DFT results

Formula & Space group & Case & Theory & Remark & Result & measured \\
\hline
La1 Ni4 Si1 & Cmmm, No. 65 & Zr substituting for La, 1 in 6 & HSE & - & substitution energy 0.13 eV & - \\
tetragonal SiS2 & - & Fe substituting for Si, 6.25% Fe & r²SCAN & - & calculated gap between filled and empty levels 0.492 eV & - \\
ordered Hf0.5Zr0.25Ti0.25S2 & P3m1, No. 156 & neutral missing S atom (site 1 of 8), 36-atom cell, from the pure elements & r2SCAN+rVV10 & - & formation energy 3.90 eV & - \\
Hg2Zn3Se3Te2 & Cm & In substituting for Zn (site 1 of 3), 1 in 9 & DFT-LDA & - & calculated gap between filled and empty levels 0.000 eV & - \\
Mn3 Sb1 & - & (111)-cut slab, about 9 Å thick, with Ni for the outermost Mn & PBEsol+SOC & - & work function 4.55 eV & - \\
Au8 Sn1 & I4/mmm, No. 139 & - & r²SCAN & - & lattice constant a 8.919 Å; lattice constant c 4.102 Å; density 17.25 g/cm³; mean distance to the nearest neighbour 2.919 Å; shortest distance between two atoms 2.910 Å & - \\
Au1 La1 Si1 & P-6m2, No. 187 & - & GGA-PBEsol & - & elastic constant C13 67.89 GPa; elastic constant C33 103.8 GPa; elastic constant C44 43.87 GPa; Poisson's ratio (Hill average) 0.309; longitudinal speed of sound in a polycrystal 4.141 km/s; transverse speed of sound in a polycrystal 2.177 km/s & - \\
B4 Ga1 P4 Sb1 & I-4, No. 82 & neutral Ga on the Sb site, 40-atom cell, from the pure elements & HSE & doubtful: it includes the strain energy of another functional's geometry & formation energy 2.25 eV & - \\
Nb4 Pd1 Ta5 & P4/mmm, No. 123 & (101)-oriented surface, 12.8 Å film & optPBE-vdW & doubtful: it includes the strain energy of another functional's geometry & surface energy 2.58 J/m² & - \\
Mo1 Re1 S8 W2 & Imm2, No. 44 & Sb substituting for W, 1 in 4 & SG4 & doubtful: it includes the strain energy of another functional's geometry & substitution energy 5.23 eV & - \\
Te4O9 & R-3 & - & DD-r2SCANH & - & calculated widest gap near the Fermi level 3.703 eV; calculated gap between filled and empty levels 3.703 eV & - \\
ordered CsNa0.5Li0.5Te0.5Se0.5 & I212121, No. 24 & - & BEEF-vdW & - & electron effective mass 0.26 electron masses & - \\
Al3 In2 Rh1 Y3 & P-62m, No. 189 & - & PET-MAD-S 1.6 (machine-learned potential) & - & lowest optical phonon at the zone centre (negative if imaginary) 101.6 cm⁻¹ & - \\
Hf2 Ni1 Si3 & Fmmm, No. 69 & Sn substituting for Si (site 1 of 2), 1 in 18 & GGA-PBEsol & - & density of states within about 0.4 eV of the Fermi level 0.281 states/eV per atom & - \\
Al2 Pd1 Pt1 Zr2 & P-6m2, No. 187 & neutral Al on the Zr site, 36-atom cell, from the pure elements & r²SCAN & doubtful & formation energy 0.69 eV & - \\
NiGeP3 & Cc & - & HISS & - & calculated band gap 0.00 eV & - \\
ordered In0.8Ga0.2P0.8As0.2 & Imm2, No. 44 & - & r2SCAN+D3(BJ) & - & volume 24.8 Å³ per atom & - \\
Ni3 Rh2 & - & (0001)-cut slab, about 10 Å thick ({111} on the underlying cubic axes), with Cu for the outermost Ni & HISS & - & work function 4.86 eV & - \\
Y3Ag8 & C2/m & (001) surface, 10.9 Å film & HISS & doubtful: it includes the strain energy of another functional's geometry & surface energy 1.18 J/m² & - \\
As1 Nb1 P2 Ta2 & Amm2, No. 38 & - & GGA-PBEsol & - & volume 16.0 Å³ per atom & - \\
In2 Ru1 & P4/mmm, No. 123 & Ag substituting for In, 1 in 16 & r2SCAN+SOC & - & substitution energy 0.85 eV & - \\
MoSn2O6 & P42/mnm & (001) surface, 19.4 Å film & HSE & doubtful & calculated band gap 0.61 eV & - \\
Mg3 Mn1 O4 & Cmmm, No. 65 & Al substituting for Mn, 1 in 8 & GGA-PBEsol & - & substitution energy -1.47 eV & - \\
Pd1 Ta8 & I4/mmm, No. 139 & (100)-oriented surface, 4.8 Å film & HISS & - & calculated band gap 0.00 eV & - \\
Ag1 Au1 Pd1 & C2, No. 5 & (100)-oriented surface, 4.6 Å film & EAM (force field) & - & surface energy 1.11 J/m² & - \\
Cu1 Ni2 Ru1 & R3m, No. 160 & (11-20)-oriented surface, 7.7 Å film & BLYP & - & density of states within about 0.2 eV of the Fermi level 1.425 states/eV per atom; spin polarisation near the Fermi level -26.29 %; largest spin moment on one atom 0.937 μB & - \\
Al3 Au2 Hf3 Ir1 & P31m, No. 157 & neutral Hf on the Au site, 27-atom cell, from the pure elements & GGA-PBEsol & - & formation energy 3.40 eV & - \\
O4 Sr1 W1 & P2/c, No. 13 & (010)-oriented surface, 17.3 Å film & DFT-LDA & - & electron affinity 3.86 eV & - \\
Ag4Hg2Ge2Te3SSe4 & P1 & - & GGA-PBEsol & - & density 6.513 g/cm³; mean distance to the nearest neighbour 2.494 Å; lattice constant a 7.330 Å; lattice constant b 7.334 Å; lattice constant c 8.604 Å; mean distance from S to its 4 nearest neighbours 2.480 Å & - \\
Cu2 Rb2 S4 Ti1 & P42/mcm, No. 132 & - & evGW@r2SCAN & - & calculated widest gap near the Fermi level 3.363 eV; calculated gap between filled and empty levels 3.363 eV & band gap = 2.19 eV (optical absorption) \\
Mg2BiAsO6 & Cmcm & Cl substituting for O (4-fold site), 1 in 24 & optB88-vdW & doubtful: the moment doesn't fit the electron count, so bands are partly filled on this k-mesh & net spin moment of the cell 0.526 μB; largest spin moment on one atom 0.107 μB & - \\
Hf3ZrC2N2 & P4mm & - & GGA-PBEsol & doubtful & density of states within about 0.4 eV of the Fermi level 0.190 states/eV per atom & - \\